{"formula": "CrOCl", "case": "neutral O-site vacancy (V_O) in a sheet, cell size N_atoms = 24", "xc": "vdW-DF-C09", "electron affinity [eV]": 4.96}
{"formula": "GaInS₂", "sg": "No. 164", "case": "atomically thin sheet, 1 ML", "xc": "r2SCAN+D3(BJ)", "remark": "doubtful", "electron affinity [eV]": 4.36}
{"formula": "zinc-blende ZnSe", "sg": "No. 216", "case": "(110)-oriented surface, 15.9 Å thick film", "xc": "DFT (PBE)", "electron affinity [eV]": 3.95, "measured": "electron affinity 4.12 eV ((110) face, photoemission ionisation energy minus band gap)"}
{"formula": "MoIn₂O₆", "sg": "No. 136", "case": "(001)-oriented surface, 9.6 Å thick film", "xc": "r2SCAN meta-GGA", "electron affinity [eV]": 3.15}
{"formula": "argutite (GeO₂)", "case": "(110)-oriented surface, 9.4 Å thick film", "xc": "AM05", "electron affinity [eV]": 6.23}
{"formula": "beta-Si3N4", "sg": "P63/m", "case": "(0001) surface, 7.3 Å film", "xc": "DFT (PBEsol)", "electron affinity [eV]": 4.02, "measured": "Si3N4 (amorphous): electron affinity 2 eV"}
{"formula": "PbAu₂BaO₄", "sg": "No. 12", "case": "(010)-oriented surface, 3.8 Å thick film", "xc": "PW91", "electron affinity [eV]": 4.66}
{"formula": "BN", "sg": "F-43m", "case": "(110) surface, 5.1 Å film", "xc": "WC", "electron affinity [eV]": 3.93, "measured": "BN (cubic, F-43m): electron affinity -0.3 eV"}
{"formula": "KNa2Cl3", "sg": "Immm", "case": "(010) surface, 14.8 Å film", "xc": "PBE+D3", "electron affinity [eV]": 1.43}
{"formula": "alpha-PbF₂", "case": "(001)-oriented surface, 11.7 Å thick film", "xc": "HSE06@PBE", "electron affinity [eV]": 1.96}
{"formula": "hexagonal La₂O₂S", "case": "(101̄1)-oriented surface, 6.2 Å thick film", "xc": "DFT-LDA", "electron affinity [eV]": 1.99}
{"formula": "AlAs", "case": "(110) slab, ≈12 Å thick, As → Sb substitution at the outermost As sites", "xc": "DFT (PBE)", "electron affinity [eV]": 4.23}
{"formula": "Ta₂MgO₆", "sg": "No. 136", "case": "(100)-oriented surface, 9.5 Å thick film", "xc": "DFT (PBEsol)", "electron affinity [eV]": 4.73}
{"formula": "ZnCdNCl", "sg": "No. 160", "case": "(112̄0)-oriented surface, 6.9 Å thick film", "xc": "DFT (PBEsol)", "electron affinity [eV]": 3.98}
{"formula": "zinc-blende ZnO", "case": "(110)-oriented surface, 9.8 Å thick film", "xc": "PBEsol+D3(BJ)", "electron affinity [eV]": 4.96, "measured": "ZnO (phase not stated): electron affinity 4.1 eV (from conduction band level relative to vacuum)"}
{"formula": "CdSbSe₃", "sg": "No. 12", "case": "atomically thin sheet, 1 ML", "xc": "PBE+D3(BJ)", "electron affinity [eV]": 4.81}
{"formula": "Bi₂SbAsS₃Te₃", "case": "atomically thin sheet", "xc": "revTPSS", "remark": "doubtful", "electron affinity [eV]": 5.19}
{"formula": "P2Te3", "sg": "Pnma", "case": "(010) surface, 3.8 Å film", "xc": "DFT-LDA", "electron affinity [eV]": 4.05}
{"formula": "In₃Se₂S", "sg": "No. 8", "case": "atomically thin sheet, 2 ML", "xc": "HSE06@PBE", "electron affinity [eV]": 4.39}
{"formula": "anti-CdCl2-type Cs₂O", "case": "(112̄0)-oriented surface, 6.2 Å thick film", "xc": "DFT (PBEsol)", "electron affinity [eV]": 1.55, "measured": "Cs2O (R-3m): electron affinity 0.6 eV (n-type)"}
{"formula": "Al₂B₃N₅", "sg": "No. 5", "case": "(100)-oriented surface, 6.3 Å thick film", "xc": "HSE06@PBE", "electron affinity [eV]": 1.92}
{"formula": "Hg₂MgS₃", "sg": "No. 156", "case": "(112̄0)-oriented surface, 8.2 Å thick film", "xc": "WC", "electron affinity [eV]": 4.54}
{"formula": "CuPt-ordered GaInAs₂", "sg": "No. 160", "case": "(112̄0)-oriented surface, 8.3 Å thick film", "xc": "HSEsol", "electron affinity [eV]": 3.71}
{"formula": "CdMgTe₂", "sg": "No. 160", "case": "(112̄0)-oriented surface, 11.4 Å thick film", "xc": "HSE06@PBE", "electron affinity [eV]": 3.48}